Calculated properties

At the r2SCAN meta-GGA level, BeZn2Si3As6 in C2 shows an atomic volume of 21 Å^3/atom. At the r2SCAN meta-GGA level, O3SbY in P21/c, No. 14 shows an atomic volume of 17 Å^3/atom. At the r2SCAN meta-GGA level, In2N2Th in Cm, No. 8 shows an atomic volume of 21 Å^3/atom. At the r2SCAN meta-GGA level, Hf32C31 in Pm-3m shows an atomic volume of 13 Å^3/atom. At the r2SCAN meta-GGA level, H2MgO4Pt in C2/m, No. 12 shows an atomic volume of 10 Å^3/atom. According to r2SCAN meta-GGA, Ca2LaMoNO5 in Cmc21, No. 36 has an atomic volume of 15 Å^3/atom. At the r2SCAN meta-GGA level, BaThSc2Ge2N in P4/nmm shows an atomic volume of 23 Å^3/atom. According to r2SCAN meta-GGA, Bi2TiO5 in P21 has an atomic volume of 14 Å^3/atom. According to r2SCAN meta-GGA, Cu8HfO24Ta7 in P2, No. 3 has an atomic volume of 14 Å^3/atom. At the r2SCAN meta-GGA level, Ag2As4Ga3 in P-4m2, No. 115 shows an atomic volume of 22 Å^3/atom. At the r2SCAN meta-GGA level, Si4TcV in P6422, No. 181 shows an atomic volume of 13 Å^3/atom. At the r2SCAN meta-GGA level, La2ScZrN4 in Pmma shows an atomic volume of 14 Å^3/atom. According to r2SCAN meta-GGA, CTa2 in P63mc, No. 186 has an atomic volume of 14 Å^3/atom. Experiment gives CTa2 (P-3m1) a volume of 13.77 Å³/atom (293 K, diffraction). At the r2SCAN meta-GGA level, Rb2HgH4 in P21/m shows an atomic volume of 23 Å^3/atom. According to r2SCAN meta-GGA, Li2MgMo6Se8 in P1, No. 1 has an atomic volume of 20 Å^3/atom. At the r2SCAN+rVV10 level, Se2Te in C2, No. 5 shows an atomic volume of 29 Å^3/atom.